First-principles data

Compound & Space group & Case & expt. & Method & Computed band gap [eV] \\
\hline
Be2Pb5S4Se3 & R3m & - & - & DFT-HSE06 & 0.00 \\
H4SnNCl3 & R3 & 4.5 GPa & - & DFT (LDA) & 0.46 \\
CoPd3Si8 & Cmmm & in the CoNi3Si8 lattice & - & DFT-r2SCAN & 0.00 \\
Ga2PN & P4/mmm & (001)-plane biaxial strain: -1.2% & - & OFR2 & 0.00 \\
BaB2TiO6 & R-3 & in the BaB2HfO6 lattice & - & DFT-r2SCAN & 2.53 \\
kesterite Cu2CdGeS4 & I-4 & - & Cu2CdGeS4 (orthorhombic wurtzite-like, Pmn21): band gap = 2.05 eV (quoted from earlier experiment) & vdW-DF-C09 & 0.37 \\
GeC & P-6m2 & (0001)-plane biaxial strain: -3% & - & HSEsol & 0.98 \\
Ge2Te5 & C2/m & in the Sn2Te5 lattice & - & evGW0@r2SCAN & 1.09 \\
Zr4GeSi & I422 & - & - & SG4 & 0.00 \\
CsKCd2As2 & P4mm & on the lattice of RbKCd2As2 & - & WC & 0.36 \\
CaCo2SiGe & I4mm & - & - & PBEsol+DMFT & 0.00 \\
CaCu4P2 & R-3m & - & - & HISS & 0.00 \\
Pb2Cd2S3Se & R-3m & under +2.4% shear between [1-100] and [0001] & - & DSH+SOC & 0.81 \\
ZnTl2SiSe4 & I-42m & - & - & DFT-HSE06 & 1.09 \\
half-Heusler CuMgBi & F-43m & at 3 GPa & - & HSE03 & 0.00 \\
Sc3Ni2Zn & P4/mmm & (100)-plane biaxial strain: -2.4% & - & r2SCAN-L & 0.00 \\
Ti2HfVGe2 & P-4m2 & - & - & DFT-HSE06 & 0.00 \\
Mg6NPAs2 & Fm-3m & - & - & DFT-r2SCAN & 1.39 \\
C15 TiCr2 & - & +3% biaxial strain in (001), no Poisson relaxation & - & OFR2 & 0.00 \\
La4SnSe3 & I4/mmm & uniaxial [100] strain of -0.8% & - & DFT (LDA) & 0.00 \\
CsCuSe & Cmcm & - & - & DFT-HSE06 & 2.54 \\
Li2NaInCl6 & R3 & (10-10)-plane biaxial strain: -0.8% & - & DFT-HSE06 & 5.15 \\
CaBe5As4 & P-3m1 & - & - & DFT-HSE06 & 0.86 \\
ordered Ga0.2Al0.8Sb & I-4m2 & - & Ga0.2Al0.8Sb (alloy, F-43m): band gap = 1.49 eV (300 K, cast ingot, p-type 8.6e17 to 2.8e18 cm-3, optical) & r2SCAN0 & 2.21 \\
BaSr3Te2Br4 & Pm & - & - & GLLB-SC & 4.97 \\
Cu2Ag2Zn & I4/mmm & - & - & WC & 0.00 \\
SrSbBiO6 & P312 & uniaxial [11-20] strain of +1.5% & - & DFT-HSE06 & 3.23 \\
zinc-blende BP & F-43m & +2% uniaxial strain along [110], other dimensions held & unstrained BP (zinc blende, F-43m): band gap = 2.0 eV & DFT-HSE06 & 1.81 \\
CsRb2InBr3Cl & Pm & - & - & DFT-HSE06 & 4.15 \\
AlTe & R-3m & -0.75% biaxial strain in the (0001) plane & - & evGW0@r2SCAN & 1.81 \\
GaAl3N3Bi & P3m1 & - & - & HISS+SOC & 0.00 \\
MgZnGa4O8 & F-43m & - & Zn0.5Mg0.5Ga2O4 (alloy, spinel, Fd-3m): band gap = 4.75 eV (single crystal) & DD-r2SCANH & 5.87 \\